Q: What does PBEsol give for tetragonal ZrO2 (space group P42/nmc) (+2% (110) biaxial strain, out-of-plane dimension fixed)?
A: The total energy per atom referenced to zero strain is 10.95 meV/atom and the average of the two in-plane principal stresses (tension taken as positive) is 7.963 GPa.

Task: estimate the MACE-MPA-0 (machine-learned potential) result for CaSnTi2O6 (space group P4/mmm).
Answer: K_0 184 GPa

Task: estimate the TPSS result for orthorhombic BC2O (space group P2221) (cell parameters taken from BC2N).
Answer: DOS at E_F 0.213 states/eV per atom

Task: estimate the PET-OMat-S (machine-learned potential) result for monoclinic Zr5CN4 (space group C2/m) (+1.6% equibiaxial strain in (100)).
Answer: average volume per atom 12.6 Å3/atom

Task: estimate the r2SCAN result for orthorhombic VTaO4 (space group Cmc21) (pressure: 10 GPa).
Answer: calculated bandgap energy 1.05 eV

Q: What does LDA give for Al2NP (space group P3m1) (remark: doubtful)?
A: The single-crystal elastic constant C44 is 50.59 GPa, the VRH Poisson's ratio is 0.288, the H_V (empirical estimate) is 8.942 GPa, the longitudinal sound velocity v_l (polycrystalline) is 8.433 km/s, the polycrystalline shear wave velocity is 4.598 km/s and the elastic-constant Debye temperature T_D is 623.8 K.

Q: What does MACE-MPA-0+D3(BJ) (machine-learned potential) give for anatase HfO2 (space group I41/amd)?
A: The average volume per atom is 14.1 Å3/atom.
Measurements on HfO2 (P21/c) find a volume of 11.53 Å³/atom (diffraction).

Q: What does MACE-MPA-0 (machine-learned potential) give for tetragonal HfSnO4 (space group P-4m2) (remark: without LO-TO splitting)?
A: The ω_max(Γ) is 669 1/cm.

Q: What does HSE03 give for ZrSi3O8 (space group P2/m)?
A: The calculated direct gap E_g,dir is 2.641 eV.

Task: estimate the PBE+D4 result for rhombohedral InTe (space group R3m).
Answer: lowest zone-centre optic mode frequency (negative when imaginary) 31.43 1/cm

Task: estimate the PW91 result for tetragonal CuSnO2 (space group P4mm) (uniaxial [001] strain of +4.5%, laterally clamped).
Answer: calculated bandgap energy 0.00 eV

Task: estimate the PBEsol result for L12 PdAu3 (space group Pm-3m) (+3% uniaxial strain along [001], other dimensions held) (remark: doubtful).
Answer: average DOS within approximately ±0.2 eV of the Fermi level 0.328 states/eV per atom

Task: estimate the MACE-MPA-0 (machine-learned potential) result for Hf2MoN3 (space group Immm).
Answer: ΔH_f -1.32 eV/atom

Task: estimate the LDA (VWN) result for monoclinic YScInN3 (space group C2/m) (C2/m configuration, 57% heteroatomic pairs) (remark: doubtful: it includes the strain energy of another functional's geometry).
Answer: energy per atom referenced to the C2/m-ordered phase with 71% unlike pairs -14.10 meV/atom

Task: estimate the optB88-vdW result for monoclinic AlAg (space group C2/m) (+1% (100) biaxial strain, out-of-plane dimension fixed).
Answer: average DOS within approximately ±0.2 eV of the Fermi level 0.375 states/eV per atom and ⟨v_F⟩ 9.639 10⁵ m/s

Q: What does PBE give for monoclinic FeGeO3 (space group C2/c) (+3% equibiaxial strain in (001))?
A: The max. atomic spin moment m_s is 3.305 Bohr magnetons, the total energy per atom referenced to zero strain is 5.185 meV/atom and the average of the two in-plane principal stresses (tension taken as positive) is 1.428 GPa.

Q: What does PBE give for tetragonal VHfCN (space group P4/mmm) (+2% equibiaxial strain in (001))?
A: The average volume per atom is 11.1 Å3/atom.

Q: What does PBEsol give for hexagonal Fe2PBi (space group P-6m2) (pressure: 2.5 GPa)?
A: The average DOS within approximately ±0.2 eV of the Fermi level is 1.167 states/eV per atom, the ⟨v_F⟩ is 2.049 10⁵ m/s, the spin polarization around the Fermi energy is -66.48 % and the max. atomic spin moment m_s is 1.074 Bohr magnetons.

Task: estimate the RPBE result for Mg2TiSiO6 (space group R3) (-3% uniaxial strain along [1-100], other dimensions held).
Answer: average electron effective mass 2.25 m_e

Task: estimate the PET-OMat-S (machine-learned potential) result for tetragonal NaBiS2 (space group I41/amd) (+1% equibiaxial strain in (001)).
Answer: average volume per atom 24.4 Å3/atom

Task: estimate the SevenNet-l3i5 (machine-learned potential) result for orthorhombic LaYHf2O7 (space group Imma) (+0.5% equibiaxial strain in (100)).
Answer: average volume per atom 13.9 Å3/atom

Task: estimate the revTPSS result for orthorhombic CdMnTe2 (space group Pmmm) (+2.4% shear deformation between [010] and [100]).
Answer: net spin moment 0.00 μB per atom

Task: estimate the WC result for α-CsCl.
Answer: calculated direct gap E_g,dir 5.243 eV
In experiments on it, the band gap is 8.3 eV.

Q: What does r²SCAN+rVV10 give for tetragonal Ti2CO2 (space group I-4m2)?
A: The calculated bandgap energy is 1.16 eV.

Task: estimate the PBE result for SrNi2As2 (space group I4/mmm) (+3% biaxial strain in the (001) plane) (remark: without LO-TO splitting).
Answer: ω_max(Γ) 207 1/cm

Q: What does PBEsol give for monoclinic W3MnCo4P4 (space group Pm)?
A: The average volume per atom is 11.6 Å3/atom.

Q: What does PBE give for α-GeTe (space group R3m)?
A: The lowest zone-centre optic mode frequency (negative when imaginary) is 91.96 1/cm.

Q: What does PET-OMat-S (machine-learned potential) give for cubic Rb2ScAgBr6 (space group Fm-3m) (+4.5% equibiaxial strain in (111))?
A: The average volume per atom is 35.2 Å3/atom.

Q: What does GW (G0W0 from PBE) give for trigonal Al3PAsSb (space group P3m1) (pressure: 2 GPa)?
A: The calculated bandgap energy is 1.03 eV.

Task: estimate the PBEsol result for trigonal TaBGe2 (space group P3m1).
Answer: average volume per atom 16.7 Å3/atom

Task: estimate the PBEsol result for orthorhombic Co2PtAl (space group Pmmm) (-1.6% equibiaxial strain in (100)).
Answer: net spin moment 0.60 μB per atom

Task: estimate the PET-OMat-S (machine-learned potential) result for orthorhombic InGa2TiSb4 (space group Pmm2).
Answer: ΔH_f -0.02 eV/atom